- trigonal Hg3SSeTe [P3m1]: Stillinger-Weber (force field) bulk modulus 51 GPa
- cubic CsRe$_{2}$O$_{6}$ [Fd$\bar{3}$m, cubic]: MACE-MPA-0 (machine-learned potential) formation energy -1.84 eV/atom
- cubic Mg$_{3}$Y$_{2}$As$_{4}$ [P$\bar{4}$3m, cubic], (001)-plane biaxial strain: +0.75%: mBJ hole mass (harmonic mean over directions) 0.606 m_e
- FeIn2S4 [Fd-3m], spins ferromagnetic: PBEsol magnetic moment 0.57 μB/atom
- orthorhombic BaHfSn$_{2}$O$_{7}$ [Imma, orthorhombic], lattice fixed to that of BaHfTi$_{2}$O$_{7}$: r2SCAN mean distance to the nearest neighbour 2.050 Å, mean distance from the Sn site to its 6 nearest neighbours 2.022 Å
- AgBiCl4, sheet, +4% uniaxial strain along a shortest lattice vector: LDA calculated band gap 1.35 eV
- rhombohedral CaSnF$_{6}$ [R$\bar{3}$, rhombohedral]: PBE (remark: doubtful) hole mass (harmonic mean over directions) 6.541 m_e
- calcite calcium carbonate: MACE-MPA-0 (machine-learned potential) volume 12.6 Å³/atom [expt.: volume = 12.29 Å³/atom (298 K, diffraction)]
- kalsilite (KAlSiO4) [P63]: r2SCAN calculated band gap 5.22 eV
- rutile (titanium(IV) oxide), under uniaxial strain of +0.75% in the [001] direction: PBEsol energy relative to the unstrained cell 0.713 meV/atom, uniaxial stress, positive in tension 2.849 GPa
- rhombohedral Na4PbCTe [R3m]: PBEsol+D3(BJ) (remark: doubtful) hole mass (harmonic mean over directions) 1.487 m_e
- tetragonal Na$_{2}$HgI$_{4}$ [I$\bar{4}$, tetragonal], (001)-plane biaxial strain: +2%: r2SCAN hole mass (harmonic mean over directions) 1.029 m_e